* Pb3Sn3SeTe5 in P2/m: MACE-MPA-0 (machine-learned potential) mean atomic volume 33.3 Å³/atom
* Au$_{5}$Ag$_{3}$In$_{6}$Sn$_{2}$ in Pmm2, #25, neutral Vac$_\text{In}$ center (site 2 of 4), 32-atom supercell: DFT (PBEsol) D(E) averaged from about 0.4 eV below to about 0.4 eV above E$_{F}$ 0.334 states/eV per atom
* ordered Ga$_{0.625}$Al$_{0.375}$Sb in Cm, #8, neutral Vac$_\text{Sb}$ center (site 7 of 8), 48-atom supercell, elemental reference states: DFT (r2SCAN) (remark: doubtful) energy of formation 3.33 eV
* Cs2KCrBr6 in Fm-3m: SevenNet-0 (machine-learned potential) (remark: without LO-TO splitting) top zone-centre optical mode 246 1/cm
* (1 0 1) Pt$_{4}$Pd$_{5}$Ge$_{4}$ surface in I4/m, #87, 11.1-Å-thick slab: r2SCAN+SOC D(E) averaged from about 0.2 eV below to about 0.2 eV above E$_{F}$ 0.394 states/eV per atom
* Ga$_{6}$AlAs$_{7}$ in R3, #146: hybrid DFT (HSE06) calculated width of the largest electronic gap close to E$_{F}$ 1.575 eV, calculated ε(lowest unoccupied) − ε(highest occupied) 1.575 eV
* PtPdTe$_{2}$Se$_{2}$ in Pc, #7, neutral Te$_\text{Se}$ center (next to 1 Pd, 2 Pt and 1 Te), 24-atom supercell, elemental reference states: hybrid DFT (HSE06) (remark: doubtful: it includes the strain energy of another functional's geometry) energy of formation -0.14 eV
* Cu$_{3}$Nb$_{2}$O$_{8}$ in P$\bar{1}$, #2: HISS (remark: not the ground state; doubtful) calculated width of the largest electronic gap close to E$_{F}$ 3.840 eV [expt.: Cu3Nb2O8 (P-1): band gap = 2.5 eV (film, 145 nm, 295 K, UV-vis absorption edge)]
* WPt$_{14}$Pd in P4/mmm, #123, Ir$_\text{Pt}$ center (site 1 of 5), 1 in every 28 substituted: r2SCAN-L D(E) averaged from about 0.4 eV below to about 0.4 eV above E$_{F}$ 1.192 states/eV per atom
* MoIrSi in Pnma, #62, neutral Vac$_\text{Ir}$ center, 24-atom supercell: r2SCAN-L D(E) averaged from about 0.4 eV below to about 0.4 eV above E$_{F}$ 0.706 states/eV per atom
* In$_{5}$Al$_{2}$Sb$_{7}$ in P1, #1, neutral Vac$_\text{In}$ center (site 1 of 3), 28-atom supercell: DFT (r2SCAN) calculated width of the largest electronic gap close to E$_{F}$ 0.544 eV, calculated ε(lowest unoccupied) − ε(highest occupied) 0.000 eV
* Ta$_{2}$Pd$_{9}$Au in P4/mmm, #123, neutral Au$_\text{Ta}$ center, 24-atom supercell: DFT (r2SCAN) average outward movement of the atoms coordinating the defect site 0.037 Å, maximum host-atom displacement 0.100 Å
* (1 1 0) Zr$_{2}$PdGa surface in P4/mmm, #123, 4.3-Å-thick slab: hybrid DFT (HSE06) work function φ 3.75 eV
* AgCu$_{6}$ in R$\bar{3}$, #148, neutral Cu$_\text{Ag}$ center, copper-rich, 28 atoms/cell: r2SCAN+SOC (remark: doubtful: it includes the strain energy of another functional's geometry) energy of formation 0.13 eV
* half-Heusler VRuSb in F-43m, (110) surface, 6.3 Å film: DFT (r2SCAN) work function φ 4.36 eV
* Ca$_{2}$Pt$_{2}$Sn in Immm, #71: r2SCAN+SOC D(E) averaged from about 0.2 eV below to about 0.2 eV above E$_{F}$ 0.481 states/eV per atom